Computed values

SnCoCuSe4 in #74
functional: PET-OMat-S (machine-learned potential)
heat of formation: -0.3 eV atom⁻¹

BiSeCl (bismuth selenide chloride) in #11
functional: r²SCAN+D3(BJ)
median energy of optical transitions: 4.550 eV

Al2Mg6Sr in #123, under biaxial strain of +1.5% in the (001) plane
functional: N12-SX
computed VBM–CBM gap: 0.0 eV

Al3Mg4AgBa2 in #115
functional: DFT-HSE06
volume per atom: 28 Å3/atom

KGdSe2 in #166
functional: DFT-r2SCAN
computed VBM–CBM gap: 2.0 eV

MoV2Si5C8 in #160
functional: PET-OMAD-S (machine-learned potential)
B_0: 209 GPa

NbAg3S3Se in #160
functional: HSE06+BSE
binding energy of the lowest Q = 0 exciton: 0.775 eV

HgNa2SiS3Se in #8
functional: DFT-HSE06
remark: doubtful: it includes the strain energy of another functional's geometry
heat of formation: -0.8 eV atom⁻¹

Ni6PdMn in #187
functional: OFR2
magnetic moment: 1.0 μB per atom

La2Ti2O7 (lanthanum dititanate) in #12
functional: DFT-PBEsol
volume per atom: 16 Å3/atom
observed: La2Ti2O7 (P21): volume 12.65 Å³/atom (diffraction)

Tl2HCl in #123
functional: DFT-HSE06
volume per atom: 30 Å3/atom

Mg6GeO8 in #225
functional: DFT-HSE06
computed VBM–CBM gap: 6.2 eV

HfLaP2 in #166
functional: DFT-PBEsol
heat of formation: -1.5 eV atom⁻¹

AlBiS2 in P2/c
functional: DFT-HSE06
remark: doubtful: it includes the strain energy of another functional's geometry
heat of formation: -0.8 eV atom⁻¹

Cd5OTe4 in I-4m2, at 2 GPa
functional: DFT-HSE06
computed VBM–CBM gap: 1.3 eV

AlGaPd2Zn4 in #187
functional: PET-OMat-S (machine-learned potential)
volume per atom: 16 Å3/atom

Ru4LiGaGe2 in P4/mmm
functional: PET-OMat-S (machine-learned potential)
elastic stiffness c44: 92.36 GPa
Poisson's ratio (Voigt–Reuss–Hill average): 0.301
longitudinal sound velocity v_l (polycrystalline): 5.586 km s⁻¹
polycrystalline transverse sound velocity: 2.979 km s⁻¹
Debye temperature Θ_D from the average sound velocity: 416.4 K

Cr2Sr2O5 in #47
functional: DFT-PBEsol
remark: doubtful
largest atomic spin magnetic moment: 2.195 μ_B

CrV15 in #65
functional: r²SCAN-L
computed VBM–CBM gap: 0.0 eV

Bi4Ag2Au in #12
functional: DFT-r2SCAN
minimum optical phonon frequency ω_min at the Γ point (imaginary modes negative): 31.10 1/cm

TaKSe2 in #194
functional: SG4
Debye temperature Θ_D from the average sound velocity: 289.9 K

IrRu4V5 in #123
functional: PET-OMat-S (machine-learned potential)
volume per atom: 14 Å3/atom

BiOCl (bismuth(III) oxychloride), 2D slab
functional: DFT-r2SCAN
computed VBM–CBM gap: 3.2 eV

PtCoNi in P3m1
functional: AM05
computed VBM–CBM gap: 0.0 eV

Pb2TiCaO6 in #216, lattice parameters set to SrTiPb2O6 values
functional: MS2
computed VBM–CBM gap: 2.3 eV

RhBiSe in P213, at 3 GPa
functional: DFT-HSE06
optical absorption threshold at 10 per micron: 1.462 eV
optical reflectivity at a wavelength of 589 nm: 50.06 %
refractive index n (λ = 589 nm): 4.696
extinction coefficient k at 589 nm: 2.274
refractive index n (λ = 193 nm): 1.270
extinction coefficient k at 193 nm: 2.161

SrRuCoO6 in P312
functional: EV93
magnetic moment: 0.1 μB per atom

Bi2Si3O9 in P63/m, +0.75% biaxial strain in the (10-10) plane
functional: DFT-PBEsol
computed minimum direct band gap: 3.482 eV

Ni (nickel) in #229
functional: DFT (LDA)
magnetic moment: 0.4 μB per atom
observed: Ni (bcc, Im-3m): saturation moment per atom 0.52 μB (film under 3.5 nm thick on GaAs(001))

BiNiPd6 in #123
functional: AM05
magnetic moment: 0.2 μB per atom

Ru2Ir9Co in P4/mmm, +1% biaxial strain in the (100) plane, other dimensions held
functional: DFT-PBEsol
remark: doubtful
magnetic moment: 0.1 μB per atom

NbTi5C2 in #6
functional: rMS-RPBEl
density of states N(E) averaged over approximately E_F ± 0.2 eV: 0.707 states/eV per atom